Calculated properties

Formula	Symmetry	System	measured	Functional	Remark	Result
Ba2CaWO6	C2/m, #12	-	-	DFT (PBEsol)	-	unit-cell parameter a 10.22 angstrom; unit-cell parameter b 5.896 angstrom; cell parameter along the c axis 5.949 angstrom; ρ_calc 6.756 g/cm^3; average nearest-neighbor distance ⟨d_NN⟩ 2.117 angstrom; ∠(a, c) of the conventional cell 125.4 deg
Zn2Sb2O7	C2/m, #12	uniaxially strained by -1.2% along [001]	-	hybrid DFT (HSE06)	-	unit-cell parameter a 6.214 angstrom; unit-cell parameter b 9.743 angstrom; cell parameter along the c axis 5.283 angstrom; ρ_calc 5.056 g/cm^3; average nearest-neighbor distance ⟨d_NN⟩ 1.925 angstrom; d_min(Sb–first shell) 1.894 angstrom
CrFe3PtNi	Pmm2, #25	at a pressure of 2.5 GPa	-	DFT (PBEsol)	doubtful	unit-cell parameter a 2.570 angstrom; unit-cell parameter b 3.525 angstrom; cell parameter along the c axis 7.673 angstrom; ρ_calc 11.31 g/cm^3; average nearest-neighbor distance ⟨d_NN⟩ 2.454 angstrom; mean Cr-site bond distance (CN = 12) 2.510 angstrom
Mg5SSe4	Immm	-	-	DFT (r2SCAN)	-	unit-cell parameter a 3.824 angstrom; unit-cell parameter b 5.414 angstrom; cell parameter along the c axis 19.14 angstrom; ρ_calc 3.935 g/cm^3; average nearest-neighbor distance ⟨d_NN⟩ 2.680 angstrom
TaPt6Sn	P4/mmm	-	-	DFT (r2SCAN)	-	unit-cell parameter a 3.993 angstrom; cell parameter along the c axis 8.047 angstrom; ρ_calc 19.03 g/cm^3; average nearest-neighbor distance ⟨d_NN⟩ 2.776 angstrom
Hf4Zr2FeAs2	Amm2, #38	-	-	DFT (r2SCAN)	-	unit-cell parameter a 3.499 angstrom; unit-cell parameter b 12.95 angstrom; cell parameter along the c axis 7.493 angstrom; ρ_calc 10.78 g/cm^3; average nearest-neighbor distance ⟨d_NN⟩ 2.719 angstrom; d_min(Zr–first shell) 2.555 angstrom
GdY3Cu2O8	Amm2, #38	uniaxially strained by +1% along [010]	-	DFT (PBEsol)	-	unit-cell parameter a 5.403 angstrom; unit-cell parameter b 5.471 angstrom; cell parameter along the c axis 11.60 angstrom; ρ_calc 6.577 g/cm^3; average nearest-neighbor distance ⟨d_NN⟩ 2.100 angstrom; d_min(O–first shell) 1.922 angstrom
In4Ga2Te3Se3	P3m1, #156	biaxially strained by +1.2% in the (0001) plane	-	HSE06+D3	-	unit-cell parameter a 4.142 angstrom; cell parameter along the c axis 25.73 angstrom; ρ_calc 5.292 g/cm^3; average nearest-neighbor distance ⟨d_NN⟩ 2.667 angstrom; d_min(In–first shell) 2.617 angstrom; first-shell In bond distance (max.) 2.797 angstrom
Hf2Pd3Au4	C2/m	-	-	DFT (r2SCAN)	-	unit-cell parameter a 9.340 angstrom; unit-cell parameter b 3.997 angstrom; cell parameter along the c axis 8.734 angstrom; ρ_calc 15.97 g/cm^3; average nearest-neighbor distance ⟨d_NN⟩ 2.801 angstrom; ∠(a, c) of the conventional cell 110.9 deg
Sn9Si2C	P3m1, #156	uniaxially strained by -0.8% along [1-100]	-	DFT (r2SCAN)	-	unit-cell parameter a 4.298 angstrom; cell parameter along the c axis 21.70 angstrom; ρ_calc 5.409 g/cm^3; average nearest-neighbor distance ⟨d_NN⟩ 2.571 angstrom; d_min(C–first shell) 2.204 angstrom; first-shell C bond distance (max.) 2.204 angstrom
hexagonal ZrRuP	-	-	a = 6.459, c = 3.778 Å (Fe2P type, 298 K)	DFT (r2SCAN)	-	unit-cell parameter a 6.448 angstrom; cell parameter along the c axis 3.806 angstrom; ρ_calc 8.116 g/cm^3; average nearest-neighbor distance ⟨d_NN⟩ 2.545 angstrom; d_min(Ru–first shell) 2.472 angstrom; first-shell Ru bond distance (max.) 3.013 angstrom
HfFe4Zr	F-43m, #216	-	-	DFT (PBEsol)	-	unit-cell parameter a 6.893 angstrom; ρ_calc 9.999 g/cm^3; average nearest-neighbor distance ⟨d_NN⟩ 2.574 angstrom; d_min(Hf–first shell) 2.857 angstrom; first-shell Hf bond distance (max.) 2.985 angstrom
Sr4Pt3P	Pmm2, #25	-	-	DFT (r2SCAN)	-	unit-cell parameter a 4.410 angstrom; unit-cell parameter b 4.423 angstrom; cell parameter along the c axis 11.00 angstrom; ρ_calc 7.481 g/cm^3; average nearest-neighbor distance ⟨d_NN⟩ 2.843 angstrom
CoPt	R-3m, #166	at a pressure of 9 GPa	CoPt (phase not stated) at ambient pressure: density = 15.7 g/cm³ (X-ray density)	DFT (r2SCAN)	-	unit-cell parameter a 2.657 angstrom; cell parameter along the c axis 12.70 angstrom; ρ_calc 16.29 g/cm^3; average nearest-neighbor distance ⟨d_NN⟩ 2.615 angstrom; mean Pt-site bond distance (CN = 12) 2.636 angstrom
Pd5Cu	Cmmm, #65	biaxially strained by -0.75% in the (001) plane	-	DFT (r2SCAN)	-	unit-cell parameter a 3.837 angstrom; unit-cell parameter b 11.55 angstrom; cell parameter along the c axis 3.897 angstrom; ρ_calc 11.46 g/cm^3; average nearest-neighbor distance ⟨d_NN⟩ 2.690 angstrom; d_min(Cu–first shell) 2.681 angstrom
MnZrO3	R3c, #161	biaxially strained by -0.75% in the (0001) plane	-	DFT (r2SCAN)	-	unit-cell parameter a 5.352 angstrom; cell parameter along the c axis 14.58 angstrom; ρ_calc 5.350 g/cm^3; average nearest-neighbor distance ⟨d_NN⟩ 2.056 angstrom; d_min(Mn–first shell) 2.092 angstrom; first-shell Mn bond distance (max.) 2.315 angstrom
Sc4InB2N7	R-3m, #166	at a pressure of 4.5 GPa	-	DFT (r2SCAN)	-	unit-cell parameter a 3.042 angstrom; cell parameter along the c axis 51.38 angstrom; ρ_calc 5.012 g/cm^3; average nearest-neighbor distance ⟨d_NN⟩ 2.117 angstrom; mean B-site bond distance (CN = 6) 2.009 angstrom
Ti4C2PSe	P-6m2, #187	-	-	DFT (r2SCAN)	-	unit-cell parameter a 3.227 angstrom; cell parameter along the c axis 11.53 angstrom; ρ_calc 5.197 g/cm^3; average nearest-neighbor distance ⟨d_NN⟩ 2.270 angstrom
GeClBr	C2/m, #12	at a pressure of 4 GPa	-	r2SCAN+rVV10	-	unit-cell parameter a 11.32 angstrom; unit-cell parameter b 3.782 angstrom; cell parameter along the c axis 6.936 angstrom; ρ_calc 4.279 g/cm^3; average nearest-neighbor distance ⟨d_NN⟩ 2.510 angstrom; d_min(Ge–first shell) 2.425 angstrom
InAl7As7P	Cm, #8	at a pressure of 2 GPa	-	DFT (r2SCAN)	-	unit-cell parameter a 13.27 angstrom; unit-cell parameter b 3.996 angstrom; cell parameter along the c axis 13.85 angstrom; ρ_calc 3.946 g/cm^3; average nearest-neighbor distance ⟨d_NN⟩ 2.425 angstrom; d_min(Al–first shell) 2.366 angstrom
CsAlSe2O8	P-3m1, #164	at a pressure of 8 GPa	-	DFT (r2SCAN)	-	unit-cell parameter a 5.188 angstrom; cell parameter along the c axis 7.458 angstrom; ρ_calc 4.258 g/cm^3; average nearest-neighbor distance ⟨d_NN⟩ 1.754 angstrom; mean Cs-site bond distance (CN = 12) 3.010 angstrom
GeSiC2	R3m	at 4.5 GPa	-	r2SCAN+rVV10	-	unit-cell parameter a 2.876 angstrom; cell parameter along the c axis 38.42 angstrom; ρ_calc 4.515 g/cm^3; average nearest-neighbor distance ⟨d_NN⟩ 1.828 angstrom; d_min(C–first shell) 1.495 angstrom; first-shell C bond distance (max.) 1.868 angstrom
L10 TiIr	-	uniaxially strained by -1.6% along [001]	unstrained TiIr (P4/mmm): a = 2.925, c = 3.446 Å (diffraction)	DFT (r2SCAN)	-	unit-cell parameter a 2.937 angstrom; cell parameter along the c axis 3.432 angstrom; ρ_calc 13.47 g/cm^3; average nearest-neighbor distance ⟨d_NN⟩ 2.694 angstrom; d_min(Ir–first shell) 2.694 angstrom; first-shell Ir bond distance (max.) 2.937 angstrom
MgCdZnSe3	P63mc, #186	-	-	hybrid DFT (HSE06)	-	unit-cell parameter a 4.190 angstrom; cell parameter along the c axis 20.61 angstrom; ρ_calc 4.653 g/cm^3; average nearest-neighbor distance ⟨d_NN⟩ 2.536 angstrom; d_min(Mg–first shell) 2.563 angstrom; first-shell Mg bond distance (max.) 2.584 angstrom
VGe	P213, #198	-	-	DFT (r2SCAN)	-	unit-cell parameter a 4.842 angstrom; ρ_calc 7.229 g/cm^3; average nearest-neighbor distance ⟨d_NN⟩ 2.447 angstrom
C14H14B2N2O12Pt	P-1, #2	at a pressure of 1.5 GPa	-	r2SCAN+D3(BJ)	-	unit-cell parameter a 3.436 angstrom; unit-cell parameter b 10.10 angstrom; cell parameter along the c axis 12.13 angstrom; ρ_calc 2.540 g/cm^3; average nearest-neighbor distance ⟨d_NN⟩ 1.150 angstrom; d_min(C–first shell) 1.078 angstrom
MnCoNi2	Pmmm, #47	biaxially strained by +1.5% in the (001) plane	-	DFT (PBEsol)	-	unit-cell parameter a 2.499 angstrom; unit-cell parameter b 3.556 angstrom; cell parameter along the c axis 4.899 angstrom; ρ_calc 8.821 g/cm^3; average nearest-neighbor distance ⟨d_NN⟩ 2.424 angstrom; d_min(Ni–first shell) 2.398 angstrom
BiGaCl6	R-3, #148	-	-	hybrid DFT (HSE06)	-	unit-cell parameter a 6.375 angstrom; cell parameter along the c axis 17.40 angstrom; ρ_calc 3.998 g/cm^3; average nearest-neighbor distance ⟨d_NN⟩ 2.424 angstrom
ZrSnPtSe6	P3m1, #156	biaxially strained by +1% in the (0001) plane	-	HSE06+D3	-	unit-cell parameter a 3.794 angstrom; cell parameter along the c axis 17.82 angstrom; ρ_calc 6.569 g/cm^3; average nearest-neighbor distance ⟨d_NN⟩ 2.633 angstrom; d_min(Se–first shell) 2.516 angstrom; first-shell Se bond distance (max.) 2.695 angstrom
Ru2NiCu5	C2/m, #12	at a pressure of 10 GPa	-	DFT (r2SCAN)	-	unit-cell parameter a 5.384 angstrom; unit-cell parameter b 8.410 angstrom; cell parameter along the c axis 4.824 angstrom; ρ_calc 10.35 g/cm^3; average nearest-neighbor distance ⟨d_NN⟩ 2.412 angstrom; d_min(Ni–first shell) 2.412 angstrom
FeCoNi6	Cmcm	-	-	DFT (PBEsol)	-	unit-cell parameter a 4.918 angstrom; unit-cell parameter b 13.91 angstrom; cell parameter along the c axis 4.916 angstrom; ρ_calc 9.224 g/cm^3; average nearest-neighbor distance ⟨d_NN⟩ 2.440 angstrom; d_min(Ni–first shell) 2.432 angstrom
Cr2Ta2C3	C2/m, #12	-	-	DFT (r2SCAN)	-	unit-cell parameter a 10.33 angstrom; unit-cell parameter b 3.018 angstrom; cell parameter along the c axis 5.148 angstrom; ρ_calc 11.01 g/cm^3; average nearest-neighbor distance ⟨d_NN⟩ 2.022 angstrom; ∠(a, c) of the conventional cell 109.4 deg